First-principles data

crystal, symmetry, case, theory, remark, result, experiment
ZrMoS3Te, "P3m1, no. 156", "substitutional I on the S site (site 3 of 6), 5.56% I substitution", PBE+D3(BJ), -, density of states within about 0.4 eV of the Fermi energy 0.240 states/eV per atom, -
CdI2-type MgI2, -, -, MACE-MPA-0+D3(BJ) (machine-learned potential), -, average volume per atom 34.0 Å3/atom, "volume 34.18 Å³/atom (150 K, diffraction)"
BiSbSTe2, "R3m, no. 160", "2D slab, 3 layers thick", HSE06, doubtful, electron affinity 4.03 eV, -
KAlTe2(101) slab, "I4/mcm, no. 140", 8.0-Å-thick slab, HSE06@PBE, -, computed Eg^dir 2.893 eV, -
pyrite IrO2, -, "substitutional In on the Ir site, 1 of 8 replaced", AM05, -, density of states within about 0.4 eV of the Fermi energy 0.596 states/eV per atom, -
FeB4, Pnnm, "(001) surface, 4.5 Å film", LDA, doubtful: it includes the strain energy of another functional's geometry, E_surf 2.90 J/m², -
TlGaTe2(100) slab, "I4/mcm, no. 140", 8.4-Å-thick slab, PET-OMAD-S (machine-learned potential), -, E_surf 0.17 J/m², -
6R-PbI2, -, "2D slab, 2 layers thick", r2SCAN+rVV10, -, ionization potential 6.55 eV, -
CsCl-type AlRu, -, -, PBE, -, average volume per atom 13.6 Å3/atom, volume 13.39 Å³/atom (diffraction)
Ga3BAs4, "P-43m, no. 215", -, PBE, -, mh* (harmonic average over directions) 0.110 m0; maximum phonon frequency at Γ (simulation cell) 501.1 cm^-1; alloy formation enthalpy from the F-43m parent compounds BAs and GaAs 114.5 meV/atom, -
ordered CuIn0.5Ga0.5O2(10-10) slab, "P-3m1, no. 164", 5.4-Å-thick slab, revPBE+D3(BJ), -, ionization potential 4.91 eV, -
Ta4WC5, "R-3m, no. 166", "substitutional B on the C site (site 2 of 3), 1 of 20 replaced", r2SCAN, doubtful: it includes the strain energy of another functional's geometry, substitution energy E_sub 0.02 eV, -
SrCu2O3(100) slab, "Pmmn, no. 59", 5.9-Å-thick slab, PBEsol, -, electron work function 4.12 eV, -
ordered CuS0.5Se0.5, "P3m1, no. 156", -, PBEsol, -, density of states within about 0.4 eV of the Fermi energy 0.342 states/eV per atom, -
In(001) slab, "I-43d, no. 220", 3.9-Å-thick slab, LDA, doubtful: it includes the strain energy of another functional's geometry, E_surf 0.63 J/m², In (I4/mmm): mean surface energy 0.63 J/m² (generally measured just below melting point)
InPb(11-20) slab, "R-3m, no. 166", 10.5-Å-thick slab, RPBE, -, density of states within about 0.2 eV of the Fermi energy 0.498 states/eV per atom, -
Ti2IrPtSi4, "Pm, no. 6", with +1.5% equibiaxial strain parallel to (100) in the ordered crystal's frame, PBE, -, density of states within about 0.4 eV of the Fermi energy 0.475 states/eV per atom, -
hcp Pb(0001) slab, "P6_3/mmc, no. 194", 8.8-Å-thick slab, PBE, -, E_surf 0.35 J/m², "Pb (fcc, Fm-3m): mean surface energy 0.56 J/m²"
HfTi2N3, "P2/m, no. 10", -, PBE, -, lattice parameter along the a axis 5.349 Å; lattice parameter b 3.091 Å; c-axis lattice parameter 7.550 Å; angle between the a and c axes of the conventional cell 90.09 deg, -
BaGa2H2, "P-3m1, no. 164", "substitutional Si on the Ga site, 1 of 12 replaced", r2SCAN, -, lattice parameter along the a axis 4.491 Å; c-axis lattice parameter 4.964 Å; atomic volume change ΔΩ/Ω0 -0.861 %, -
PdPtTe2, "R3m, no. 160", "neutral Pd-on-Pt antisite defect, 28-atom supercell", rev-vdW-DF2, -, density of states within about 0.4 eV of the Fermi energy 0.493 states/eV per atom, -
Ru4Co3, R-3m, "(11-20) surface, 5.2 Å film", PBEsol, -, average nearest-neighbour interatomic distance 2.436 Å; separation of the film's two opposite outermost atomic planes 3.696 Å; minimum atomic pair distance r_min 2.414 Å, -
ordered Ge0.25Si0.75, "R3m, no. 160", -, PBE, -, computed widest band gap in the vicinity of the Fermi level 0.601 eV; computed gap between the highest occupied and lowest unoccupied levels 0.601 eV, -
Ag(110) slab, -, 8.5-Å-thick slab, CHGNet 0.3.0 (machine-learned potential), -, E_surf 0.63 J/m², Ag (Fm-3m): mean surface energy 1.12 J/m² (at the melting point)